Computed values

compound, symmetry, system, theory, remark, result, measured
CaLaSi2, -, "(001) film, about 13 Å thick (on the ordered crystal's own axes), with Sn for the outermost Si", WC, -, work function 3.96 eV, -
(110)-oriented CaMg2Y3 surface, "P4/mmm, #123", 10.6-Å-thick slab, r2SCAN+SOC, -, work function 3.25 eV, -
Sr2Nb2O7, C2/m, "(110) surface, 16.9 Å film", HSE03, -, calculated smallest direct gap 5.312 eV, "Sr2Nb2O7 (Cmc21): optical gap 3.87 eV (at an unstated temperature, by diffuse reflectance, on a powder)"
(110)-oriented MgNbCo2 surface, "Fm-3m, #225", 10.6-Å-thick slab, DFT-LDA, doubtful: it includes the strain energy of another functional's geometry, surface energy 2.16 J/m2, -
(110)-oriented AuCu4 surface, "I4/m, #87", 12.4-Å-thick slab, hybrid DFT (HSE06), -, work function 4.16 eV, -
(100)-oriented Ni4GeSi3 surface, "Pmn2_1, #31", 8.3-Å-thick slab, DFT (r2SCAN), -, work function 4.84 eV, -
Al5GaN2As4, "Cm, #8", -, PET-OMAD-S (machine-learned potential), -, volume 18.2 Å³/atom, -
(110)-oriented Zr5MoRh4 surface, "P4/mmm, #123", 4.7-Å-thick slab, vdW-DF2, doubtful: it includes the strain energy of another functional's geometry, surface energy 1.44 J/m2, -